Simulation summary

CuAu-ordered CuAlSe2 (space group P-4m2)
functional: LAK
remark: doubtful: it includes the strain energy of another functional's geometry
formation energy: -0.7 eV/atom

orthorhombic ordered In₀.₅Ga₀.₅As₀.₂₅Sb₀.₇₅ (space group Pmm2, no. 25)
functional: GGA-PBEsol
formation energy: -0.1 eV/atom

tetragonal TaVTi₄Ga₂ (space group I4/mmm, no. 139)
functional: r²SCAN
formation energy: -0.3 eV/atom

tetragonal AgFeSb (space group P4/nmm, no. 129)
functional: r²SCAN
formation energy: 0.1 eV/atom

tetragonal KAlSiO₄ (space group I4̄, no. 82)
functional: revTPSS
formation energy: -2.8 eV/atom
measured: KAlSiO4 (kaliophilite): formation enthalpy -2121.3 kJ/mol (298 K)

orthorhombic ordered Sn₀.₂₅Ge₀.₇₅O₂ (space group Cmmm, no. 65)
functional: r2SCAN+rVV10
remark: doubtful: it includes the strain energy of another functional's geometry
formation energy: -1.9 eV/atom

rhombohedral CaSb₂TiO₆ (space group R3, no. 146)
functional: r²SCAN
formation energy: -2.3 eV/atom

rhombohedral BaLa₂Ni (space group R3m, no. 160)
functional: r²SCAN
formation energy: -0.1 eV/atom

monoclinic YN₂ (space group C2/c, no. 15)
functional: BLYP
formation energy: -0.8 eV/atom

orthorhombic Au₂O₃ (space group Fdd2, no. 43)
functional: GGA-PBEsol
remark: doubtful: two programs disagree under PBEsol
formation energy: -0.2 eV/atom
measured: formation enthalpy -13 kJ/mol (by differential scanning calorimetry)

orthorhombic Ta₂TiCN₂ (space group Ama2, no. 40)
functional: LDA
remark: doubtful: it includes the strain energy of another functional's geometry
formation energy: -1.3 eV/atom

rhombohedral ordered Ge₀.₇₅Sn₀.₂₅Te (space group R3̄m, no. 166)
functional: BEEF-vdW
remark: doubtful: it includes the strain energy of another functional's geometry
formation energy: -0.1 eV/atom

In8N5P3 (space group P3m1)
functional: LDA
remark: doubtful: it includes the strain energy of another functional's geometry
formation energy: -0.1 eV/atom

Ca2BiBr (space group R-3m)
functional: RPA@r2SCAN
formation energy: -1.4 eV/atom

monoclinic GaBAl₄N₆ (space group Cm, no. 8)
functional: PET-OMAD-S (machine-learned potential)
formation energy: -1.2 eV/atom

orthorhombic Cr₄N (space group Cmmm, no. 65)
functional: RPA@r2SCAN
formation energy: -0.1 eV/atom